With PBE, we obtain for orthorhombic TbIrGe (Pnma) a V/N of 19 Å³/atom.
Calculations on CsThBrCl4 (P21/c) with r2SCAN+rVV10 yield a V/N of 34 Å³/atom.
With r2SCAN with independent particles and HSE06's gap, we obtain for rhombohedral Na4BaP2 (R-3m) (gap: HSE06, wavelength: 589, thickness: 500) a polarization anisotropy of the absorption onset of 0.04 eV, a linear absorption coefficient at a wavelength of 589 nm of 5.31 per μm, a maximum theoretical power conversion efficiency (PCE) of a solar absorber layer 500 nm thick of 28.8 % and an ε_∞ (IPA) of 6.97.
When Mg2Al4Si5O18 (Cccm) is measured, the formation enthalpy is -9158.7 kJ/mol (cordierite, 298 K, assessed for consistency with phase equilibria). Calculations on cordierite (Mg2Al4Si5O18) with r²SCAN yield an enthalpy of formation of -3.1 eV per atom.
With r²SCAN, we obtain for orthorhombic BaAg2TiSe4 (I222) an enthalpy of formation of -1.1 eV per atom.
Calculations on orthorhombic NdYO3 (Cmc21) with HSE06 (remark: 4f levels left out) yield a computed direct band gap of 4.46 eV.
When BiCuOS (P4/nmm) is measured, the band gap is 1.1 eV (tetragonal ZrCuSiAs type, powder, 300 K, UV-Vis diffuse reflectance). With HSE06, we obtain for tetragonal BiCuOS (P4/nmm) a computed energy gap of 1.4 eV.
Calculations on tetragonal Li3Mn4AgBi4 (P-4m2) with r2SCAN+rVV10 yield a magnetic moment per atom of 0.0 μ_B/atom.
Calculations on cubic NaLi2As (Fm-3m) with HSE06 yield a computed energy gap of 1.7 eV.
With HSE06, we obtain for Hf2SbO6 (P-1) a computed direct band gap of 3.33 eV.
With PBE, we obtain for tetragonal La2Ir3Si3 (I-4m2) a compression modulus of 144 GPa.
With r²SCAN, we obtain for cubic HfMoIr6 (Fm-3m) a V/N of 15 Å³/atom.